Q: What does SCAN give for a neutral nitrogen vacancy (site 1 of 8) in SnGe2Si3N8 (Pm) (28-atom host supercell)?
A: The calculated maximum bandgap in the neighbourhood of the Fermi energy is 0.917 eV and the calculated highest occupied to lowest unoccupied eigenvalue gap is 0.358 eV.

Q: What does PBE0@PBE give for MgZnO2 (P3m1)?
A: The calculated maximum bandgap in the neighbourhood of the Fermi energy is 4.342 eV and the calculated highest occupied to lowest unoccupied eigenvalue gap is 4.342 eV.
Experiment gives Mg0.5Zn0.5O (alloy) a band gap of 4.5 eV (film).

Task: estimate the PBEsol result for a neutral chromium vacancy in chromium sesquioxide (R-3c) (40-atom host supercell).
Answer: calculated maximum bandgap in the neighbourhood of the Fermi energy 0.750 eV and calculated highest occupied to lowest unoccupied eigenvalue gap 0.120 eV
Experimentally, undoped Cr2O3 (R-3c) has a band gap of 3.3 eV (crystalline).

Task: estimate the HSE06@PBE result for a neutral gallium-on-aluminum antisite (site 1 of 3) in GaAl3N4 (P3m1) (biaxially strained by +3% in the (0001) plane, cell of 32 atoms).
Answer: calculated maximum bandgap in the neighbourhood of the Fermi energy 4.183 eV and calculated highest occupied to lowest unoccupied eigenvalue gap 4.183 eV
Measurements on Al0.75Ga0.25N (alloy, wurtzite, P63mc) find a band gap of 5.25 eV (film, 300 K, deep-UV photoluminescence).

Q: What does PBEsol give for cobalt incorporated on the chromium sublattice in a sheet of Cr2F3Cl3 (dopant: Co, 12.5%) (remark: doubtful: the result may owe much to the strain of another method's geometry)?
A: The calculated maximum bandgap in the neighbourhood of the Fermi energy is 0.880 eV and the calculated highest occupied to lowest unoccupied eigenvalue gap is 0.256 eV.

Q: What does PBE give for a neutral N vacancy (site 3 of 8) in GeSi5N8 (Pm) (28-atom cell) (remark: doubtful)?
A: The calculated maximum bandgap in the neighbourhood of the Fermi energy is 0.993 eV.

Task: estimate the TPSS result for potassium metazirconate (Pnma).
Answer: calculated maximum bandgap in the neighbourhood of the Fermi energy 4.109 eV and calculated highest occupied to lowest unoccupied eigenvalue gap 4.109 eV

Q: What does PBEsol give for a neutral interstitial hydrogen atom in Rb2MnTe2 (C2/c) (30-atom host supercell)?
A: The calculated maximum bandgap in the neighbourhood of the Fermi energy is 0.828 eV and the calculated highest occupied to lowest unoccupied eigenvalue gap is 0.828 eV.

Task: estimate the PBEsol result for a neutral oxygen vacancy (next to 5 Mg and 1 Mn) in Mg3MnO4 (C2/m) (32-atom host supercell).
Answer: calculated maximum bandgap in the neighbourhood of the Fermi energy 0.632 eV and calculated highest occupied to lowest unoccupied eigenvalue gap 0.632 eV

Task: estimate the HSE06 result for vanadium incorporated on the tin sublattice in cubic barium metastannate (Pm-3m) (dopant: V, 25%).
Answer: calculated maximum bandgap in the neighbourhood of the Fermi energy 1.489 eV, calculated highest occupied to lowest unoccupied eigenvalue gap 1.352 eV, total spin moment per cell 1 μ_B and largest local magnetic moment (spin contribution) 1.018 μ_B
When undoped BaSnO3 (cubic perovskite, Pm-3m) is measured, the band gap is 2.99 eV (single crystal, 300 K, optical absorption).

Q: What does r²SCAN give for NaTlO2 (R-3m)?
A: The calculated maximum bandgap in the neighbourhood of the Fermi energy is 1.041 eV and the calculated highest occupied to lowest unoccupied eigenvalue gap is 1.041 eV.

Q: What does PBEsol give for nitrogen incorporated on the oxygen sublattice (site 4 of 4) in BST 50/50 (Amm2) (dopant: N, 16.7%)?
A: The calculated maximum bandgap in the neighbourhood of the Fermi energy is 0.918 eV and the calculated highest occupied to lowest unoccupied eigenvalue gap is 0.000 eV.
In the lab, Ba0.5Sr0.5TiO3 (alloy, Pm-3m) shows an optical gap of 3.96 eV (film).

Q: What does HSEsol give for a neutral S vacancy (site 2 of 2) in Ga2Se2S (P1) (30-atom cell)?
A: The calculated maximum bandgap in the neighbourhood of the Fermi energy is 2.114 eV and the calculated highest occupied to lowest unoccupied eigenvalue gap is 2.114 eV.

Q: What does r²SCAN give for SiGe (C2/m)?
A: The calculated maximum bandgap in the neighbourhood of the Fermi energy is 0.664 eV and the calculated highest occupied to lowest unoccupied eigenvalue gap is 0.664 eV.
In experiments on Si0.5Ge0.5 (alloy, amorphous), the optical gap is 1.43 eV (film, hydrogenated a-Si,Ge:H, about 50 at.% Ge, magnetron sputtered, Tauc plot).

Task: estimate the HSE06 result for a neutral hafnium vacancy (site 1 of 3) in Hf3ZrO8 (P1) (24-atom host supercell).
Answer: calculated maximum bandgap in the neighbourhood of the Fermi energy 2.935 eV, calculated highest occupied to lowest unoccupied eigenvalue gap 0.400 eV, total spin moment per cell 4 μ_B and largest local magnetic moment (spin contribution) 0.773 μ_B

Task: estimate the PBE0@PBE result for a neutral silicon-on-hafnium antisite (site 3 of 3) in Hf4SnGeSi2O16 (P-4m2) (24-atom host supercell).
Answer: calculated maximum bandgap in the neighbourhood of the Fermi energy 4.622 eV and calculated highest occupied to lowest unoccupied eigenvalue gap 4.622 eV

Q: What does r2SCAN+D3(BJ) give for chlorine incorporated on the sulfur sublattice (site 2 of 4) in WMoS2Se2 (Pm) (1 in every 8 substituted)?
A: The calculated maximum bandgap in the neighbourhood of the Fermi energy is 0.518 eV and the calculated highest occupied to lowest unoccupied eigenvalue gap is 0.000 eV.
In the lab, WMoS2Se2 (alloy, P63/mmc) shows an optical gap of 1.74 eV (nanostructure, UV-Vis absorbance).

Task: estimate the PBEsol result for antimony incorporated on the germanium sublattice (next to 4 Si) in Ge2Si (I-4m2) (dopant: Sb, 5%).
Answer: calculated maximum bandgap in the neighbourhood of the Fermi energy 0.441 eV and calculated highest occupied to lowest unoccupied eigenvalue gap 0.000 eV

Task: estimate the HSEsol result for a neutral sulfur vacancy in a sheet of stannic sulfide (36-atom host supercell).
Answer: calculated maximum bandgap in the neighbourhood of the Fermi energy 1.364 eV and calculated highest occupied to lowest unoccupied eigenvalue gap 1.364 eV

Task: estimate the PBEsol result for a neutral zinc vacancy (site 1 of 2) in Mg2Zn3O5 (Imm2) (30-atom host supercell).
Answer: calculated maximum bandgap in the neighbourhood of the Fermi energy 1.784 eV and calculated highest occupied to lowest unoccupied eigenvalue gap 0.000 eV
As measured, Zn0.6Mg0.4O (alloy, wurtzite, P63mc) has an optical gap of 4.35 eV (film, 298 K, approximate, excitonic absorption edge, barrier layers, optical transmittance).

Task: estimate the HSE06 result for WZ aluminium arsenide.
Answer: calculated maximum bandgap in the neighbourhood of the Fermi energy 2.457 eV and calculated highest occupied to lowest unoccupied eigenvalue gap 2.457 eV
Measurements on AlAs (F-43m) find a band gap of 2.15 eV (300 K).

Task: estimate the HSE06@PBE result for a neutral arsenic-on-phosphorus antisite in Ga4As3P (P-43m) (32-atom host supercell).
Answer: calculated maximum bandgap in the neighbourhood of the Fermi energy 1.562 eV and calculated highest occupied to lowest unoccupied eigenvalue gap 1.562 eV
Experiment gives Ga4As3P (alloy, F-43m) a band gap of 1.72 eV (film, photoluminescence).

Q: What does HSEsol give for hafnium incorporated on the tantalum sublattice in ditantalum pentoxide (Pmmn) (dopant: Hf, 12.5%)?
A: The calculated maximum bandgap in the neighbourhood of the Fermi energy is 3.025 eV and the calculated highest occupied to lowest unoccupied eigenvalue gap is 0.000 eV.
In the lab, undoped Ta2O5 (Amm2) shows a band gap of 4.0 eV (powder, diffuse reflectance).

Task: estimate the r2SCAN0 result for zinc manganese oxide (I41/amd) (remark: not the ground state).
Answer: calculated maximum bandgap in the neighbourhood of the Fermi energy 3.660 eV, calculated highest occupied to lowest unoccupied eigenvalue gap 3.660 eV and largest local magnetic moment (spin contribution) 3.793 μ_B
Measurements on it find a band gap of 1.7 eV (spinel, p-type).